Q: What does rev-vdW-DF2 give for Ge₂Ga₂S₅ (P-3m1)?
A: The volume is 19.3 Å³ per atom.

Q: What does PBE give for LuScLa₂O₆ (Pm)?
A: The volume is 16.7 Å³ per atom.

Task: estimate the PBEsol result for Hf2FePt3 (R-3m).
Answer: volume 16.1 Å³ per atom

Q: What does LDA give for 1T-HfSe₂ (P-3m1) (-0.75% biaxial strain parallel to (0001))?
A: The volume is 23.1 Å³ per atom.

Q: What does PET-OMAD-S (machine-learned potential) give for Zn₂SSe (Pmn2₁) (+1.6% biaxial strain parallel to (010))?
A: The volume is 21.1 Å³ per atom.

Task: estimate the MACE-MPA-0 (machine-learned potential) result for Hf₂SrSnO₆ (Amm2).
Answer: volume 14.5 Å³ per atom

Task: estimate the PBE+D3(BJ) result for Janus SnSSe (P3m1) (at 0.5 GPa).
Answer: volume 23.6 Å³ per atom

Q: What does PBEsol give for AlGa₃P₄ (P3m1)?
A: The volume is 20.2 Å³ per atom.

Q: What does PET-OMAD-S (machine-learned potential) give for Ge₇Si₃ (R3m) (-1% uniaxial strain parallel to [11-20])?
A: The volume is 21.7 Å³ per atom.

Q: What does PBEsol give for AlBNAs (Pmm2)?
A: The volume is 12.1 Å³ per atom.

Q: What does PET-OMat-S (machine-learned potential) give for GaIn₂Sb₃ (Pm)?
A: The volume is 34.3 Å³ per atom.

Task: estimate the PBEsol result for Ga₄PAs₃ (Amm2) (-3% biaxial strain parallel to (001)).
Answer: volume 21.2 Å³ per atom

Q: What does LDA give for GeSc2Se2Te2 (Imm2)?
A: The volume is 24.8 Å³ per atom.

Q: What does PBE+D3(BJ) give for Sn₃CuO₄ (P4mm) (+0.8% biaxial strain parallel to (001))?
A: The volume is 16.5 Å³ per atom.

Q: What does PET-OMat-S (machine-learned potential) give for Hf2WTiO8 (Pm) (-0.8% biaxial strain in the (001) plane)?
A: The volume is 12.1 Å³ per atom.

Task: estimate the r2SCAN result for Sc2MgHfO6 (R-3) (at 3 GPa).
Answer: volume 11.8 Å³ per atom

In experiments on PbLi8O6 (R-3), the volume is 9.24 Å³/atom (diffraction).
Q: What does PBE give for PbLi₈O₆ (R-3)?
A: The volume is 9.7 Å³ per atom.

Task: estimate the PBEsol result for ScGa2AlO6 (R3) (-2.4% uniaxial strain along [0001]).
Answer: volume 9.7 Å³ per atom

Q: What does SevenNet-0+D3(BJ) (machine-learned potential) give for Al₂GaIn₄P₇ (R3m)?
A: The volume is 23.1 Å³ per atom.

Task: estimate the PBE result for pyrochlore Ta₂Pb₂O₇ (at 3 GPa).
Answer: volume 14.1 Å³ per atom

As measured, SnCoNb (F-43m) has a volume of 17.53 Å³/atom (diffraction).
Task: estimate the r2SCAN result for half-Heusler SnCoNb.
Answer: volume 17.4 Å³ per atom

Task: estimate the MACE-MPA-0 (machine-learned potential) result for Hf3As2S3 (P-62m).
Answer: volume 20.1 Å³ per atom

Task: estimate the PBEsol result for HfTiV2Si4 (Pm).
Answer: volume 14.3 Å³ per atom

Task: estimate the PBEsol result for MnLa₂SiO₆ (P4/mmm).
Answer: volume 11.0 Å³ per atom